Calculated properties

r2SCAN+rVV10 gives monoclinic uranyl molybdate (P2_1/c) a formation enthalpy of -2.68 eV atom⁻¹. Experimentally, it has a formation enthalpy of -1972 kJ/mol (give or take 0.017, at 298 K, by scanning calorimetry of its decomposition).
r2SCAN+rVV10 gives the (110) surface of half-Heusler LuPdBi (F-43m) a workfunction of 3.80 eV.
r2SCAN+rVV10 gives orthorhombic Ba2CdAs2 (Ibam) a bulk modulus B of 43 GPa.
r2SCAN predicts that tetragonal Ru3Os2ZnSi4 (P4/mmm) has a bulk modulus B of 261 GPa.